formula & symmetry & system & functional & remark & volume per atom [Å³/atom] & observed \\
\hline
orthorhombic Ni1 Ru2 Sn3 & Cmmm & - & r2SCAN & - & 18.7 & - \\
Cd8Mg2SeSTe8 & P1 & at 3 GPa & r2SCAN & - & 31.1 & - \\
orthorhombic Ga2 La1 Pd2 Pt1 & Cmmm & -3.6% isotropic strain within the (010) plane & PBEsol & - & 17.2 & - \\
Nb2WReTe8 & Pmm2 & - & rVV10 & - & 27.2 & - \\
tetragonal O7 Pb3 V2 & I4/mmm & - & PBEsol & doubtful & 12.5 & - \\
orthorhombic S3 Sn4 Te1 & Cmmm & at 4 gigapascals & SG4 & - & 23.6 & - \\
monoclinic C2 Cr3 Hf1 N2 & C2/m & - & r2SCAN & - & 9.3 & - \\
TiAu4 & I4/m & +2% biaxial strain in the (001) plane & PET-MAD-S 1.6 (machine-learned potential) & - & 17.2 & - \\
trigonal Cl6 In1 Mg1 Mn1 & P312 & - & PBEsol & - & 23.4 & - \\
ScIn3S6 & R32 & R32 order with 50% unlike pairs & HSE06 & - & 21.9 & - \\
NiAs-type MgTe & P63/mmc & - & PBEsol & - & 25.8 & MgTe (P63mc): volume = 33.00 Å³/atom (diffraction) \\
tetragonal Ag1 Bi3 Pt4 Sr2 & P-4m2 & - & N12 & - & 24.4 & - \\